NdHg (Pm-3m): calculated and measured properties

Lattice constant a
- calculated, DFT (PBEsol): 3.777 Å
- measured: 3.78 Å (CsCl type, 298 K)
- measured: 3.772 Å (B2)
- measured: 3.77 Å (A2, ordered as B2)

Volume
- calculated, r2SCAN meta-GGA: 27.71 Å³/atom
- calculated, DFT (PBEsol): 26.93 Å³/atom
- calculated, SevenNet-0 (machine-learned potential): 28.38 Å³/atom
- measured: 26.98 Å³/atom (diffraction)